First-principles data

SevenNet-l3i5 (machine-learned potential) run on KAcPb2Se4 (space group I4/mmm, tetragonal) finished: min. optical phonon freq. at Γ (imag. as negative) = -39.94 cm⁻¹
rigid-ion Morse (force field) run on NaCl-type SrO, +0.75% uniaxial deformation along [001] finished: energy relative to the unstrained structure = 0.471 meV atom⁻¹, uniaxial stress (+ tensile, − compressive) = 1.165 GPa
SevenNet-0 (machine-learned potential) run on Al4AsBi3 (space group P-43m, cubic) (remark: without LO-TO splitting) finished: highest optical phonon frequency at Γ = 285 cm⁻¹
rVV10 run on Zr2SnS2Se4 (space group P3m1, trigonal) (remark: without LO-TO splitting) finished: highest optical phonon frequency at Γ = 304 cm⁻¹
DFT (LDA) run on wolframite-type MgMoO4 (space group P2/c) finished: m_e* = 1.82 m_0
hybrid DFT (HSE06) run on Fe7Al2 (space group P-3m1, trigonal) finished: average volume per atom = 12.7 Å³/atom
TM run on Nb2PtAl3 (space group Cmmm, orthorhombic) finished: enthalpy of formation = -0.56 eV/atom
hybrid DFT (HSE06) run on ordered In0.6Ga0.2Al0.2As (space group Cm, monoclinic), at 4 gigapascals finished: a-axis lattice constant = 13.67 Å, lattice constant b = 4.113 Å, cell length c = 10.09 Å, ρ = 5.485 g/cm³, mean nearest-neighbour distance = 2.469 Å, average distance from the As site to its 4 nearest neighbors = 2.525 Å
SCAN+rVV10 run on Cu2ZnSnS2Se2 (space group C2) finished: average volume per atom = 21.0 Å³/atom
hybrid DFT (HSE06) run on SiS2 (space group Pna21, orthorhombic) finished: computed bandgap = 4.18 eV
r²SCAN0 run on YSc3O8 (space group Cm, monoclinic), biaxially strained by -0.8% in the (010) plane finished: computed bandgap = 6.49 eV
GFN1-xTB (tight binding) run on Ti (space group P6/mmm, hexagonal), +1.2% uniaxial deformation along [1-100] finished: min. optical phonon freq. at Γ (imag. as negative) = -46.95 cm⁻¹
DFT (r2SCAN) run on Mg2Au3Zn3 (space group Amm2, orthorhombic) finished: enthalpy of formation = -0.30 eV/atom
rev-vdW-DF2 run on VPd2 (space group Immm, orthorhombic) finished: average DOS within approximately ±0.2 eV of the Fermi level = 0.852 states/eV per atom, mean Fermi velocity ⟨v_F⟩ = 3.957 10⁵ m/s
DFT (PBEsol) run on NbMo2CrO6 (space group R3, rhombohedral) (remark: doubtful) finished: average DOS within approximately ±0.2 eV of the Fermi level = 0.367 states/eV per atom, spin polarization P close to the Fermi level = -18.30 %, Voigt–Reuss–Hill shear modulus = 63.26 GPa, E_VRH = 173.8 GPa, elastic stiffness c11 = 245.8 GPa, elastic stiffness c12 = 183.2 GPa
SCAN+rVV10 run on ReSeS (space group P2/m, monoclinic) finished: computed bandgap = 0.00 eV [experiment: ReSeS (alloy, P-1): optical gap 1.39 eV (exciton peak in optical absorption)]